Computed values

La3Cu2Sn4 (C2/m), ε_biax = +1% in the (100) plane; HSE06; density of states within about 0.2 eV of the Fermi level 0.307 states/eV per atom; energy relative to the unstrained cell 2.545 meV/atom; mean in-plane stress, positive in tension 1.501 GPa
Fe2CoAl2Ga2 (Fmmm), ε_biax = -3% in the (001) plane; PBEsol+DMFT; largest lasting moment of a d shell in the paramagnet 0.238 μB; largest instantaneous moment of a d shell 1.652 μB; mass enhancement of the quasiparticles 1.365
wolframite-type nickel(II) molybdate, at 20 GPa; PBEsol+DMFT; calculated band gap 2.33 eV; vs measured: NiMoO4 (P2/c) at ambient pressure: band gap 1.7 eV (polycrystal, 295 K, optical reflectance edge)
In7GaAs4Sb4 (Pm); PET-OMat-S (machine-learned potential); bulk modulus 43 GPa
Sc2InN (R-3m), uniaxial strain ε = -1% along [0001]; r²SCAN; lattice constant a 3.280 Å; lattice constant c 22.01 Å; density 5.313 g/cm³; mean distance to the nearest neighbour 2.459 Å; shortest distance from In to its first shell of neighbours 3.112 Å; longest distance from In to its first shell of neighbours 3.280 Å
Sn2CdHgTe4 (P2/m); r²SCAN; density 7.227 g/cm³; mean distance to the nearest neighbour 3.101 Å; lattice constant a 7.478 Å; lattice constant b 4.334 Å; lattice constant c 7.520 Å; β of the conventional cell 90.07 °
WMoS4 (Cm); HSE06+D3(BJ) (remark: doubtful: it includes the strain energy of another functional's geometry); formation energy -1.02 eV/atom
RuIn3 (P4_2/mnm), uniaxial strain ε = +1% along [100]; PET-MAD-S 1.6 (machine-learned potential); volume 22.3 Å³/atom
osmium(VIII) oxide (I-42m); rev-vdW-DF2; elastic constant C33 22.27 GPa; elastic constant C44 10.22 GPa; Poisson's ratio (Hill average) 0.214
CoPt12Ni3 (P4/mmm), lattice parameters set to CoPt12Pd3 values; r²SCAN; density of states within about 0.4 eV of the Fermi level 1.129 states/eV per atom; spin polarisation near the Fermi level -36.84 %; largest spin moment on one atom 2.285 μB
PdNi2Sn (P4/mmm); TASK; density of states within about 0.2 eV of the Fermi level 0.531 states/eV per atom; mean Fermi velocity 1.849 10⁵ m/s
Ca2HfFeO6 (Fm-3m); LDA (remark: doubtful: it includes the strain energy of another functional's geometry); formation energy -3.10 eV/atom
ZnIn2GeO6 (R3); HSE06; volume 11.2 Å³/atom
C16H10ZnN4S4 (C2), (010) in-plane biaxial strain of +2%, no out-of-plane cell relaxation; r2SCAN+D3(BJ)-ATM (remark: doubtful); mean electron effective mass 2.70 m_e
Mn6Si3Ge (R3m), at 3 GPa; GGA-PBEsol; net magnetic moment 0.58 μB/atom
BeMg3S2Se2 (R3m); GGA-PBEsol; formation energy -1.17 eV/atom
InAl4Sb4As (I-4); PET-OMAD-S+D3(BJ) (machine-learned potential); formation energy -0.08 eV/atom
Ge4Zn2O4Br3Cl (P1); evGW0@r2SCAN; calculated smallest direct gap 3.811 eV
In2Ti2O7 (C2/m); HLE17; calculated smallest direct gap 3.598 eV
Rh3Ni3Ru2Al8 (P4/mmm); r²SCAN; bulk modulus 202 GPa
scandium monotelluride (P6_3/mmc), ε_biax = -0.75% in the (10-10) plane; optB88-vdW; density of states within about 0.2 eV of the Fermi level 0.621 states/eV per atom; energy relative to the unstrained cell 0.824 meV/atom; mean in-plane stress, positive in tension -0.772 GPa
Gd6UO12 (R-3); r²SCAN (remark: doubtful: it includes the strain energy of another functional's geometry); formation energy -3.79 eV/atom
In2Bi2Se5 (P-3m1); r2SCAN+rVV10; volume 27.2 Å³/atom
NbCu7 (Fm-3m); GGA-PBEsol; spin polarisation near the Fermi level 21.60 %